| formula | symmetry | functional | volume [Å³ per atom] | experiment |
|---|---|---|---|---|
| W7Mo24Fe intermetallic | Fm-3m, #225 | r²SCAN | 15.6 | - |
| Zr3MnFe8 intermetallic | R3m, #160 | r²SCAN | 14.3 | - |
| CdTi4N3 | P63/mmc | LDA | 11.2 | - |
| Li2TeCl6 | P-31m | r2SCAN+rVV10 | 23.0 | - |
| Ag16Sn7MoSe16S8 | Pm | r2SCAN+rVV10 | 25.8 | - |
| Sr3PbO4 | Pm-3m | r²SCAN | 17.3 | - |
| Ra4ZrRu3O12 (radium zirconium ruthenium oxide) | R-3m, #166 | r²SCAN | 14.7 | - |
| Mg7Zn16PbAs16 (magnesium zinc lead arsenide) | C2/m, #12 | B3LYP | 20.6 | - |
| La4IrGa3 | Pmm2 | r2SCAN+rVV10 | 26.4 | - |
| Hf3Se5 (hafnium selenide) | P31m, #157 | r2SCAN+D4 | 27.7 | - |
| MgBe15Si16As16P16 | P1 | r2SCANh | 17.9 | - |
| HfZr3N4 (hafnium zirconium nitride) | R-3m, #166 | PBEsol | 11.7 | - |
| Zr2TiSiO8 | P2, #3 | r²SCAN | 10.6 | - |
| Mg2MnF6 | P-31m | r2SCAN+rVV10 | 11.3 | - |
| La2Fe2Ge2N | C2/m, #12 | r²SCAN | 19.0 | - |
| orthorhombic NdNiO3 | - | r²SCAN | 11.0 | volume 11.03 Å³/atom (diffraction) |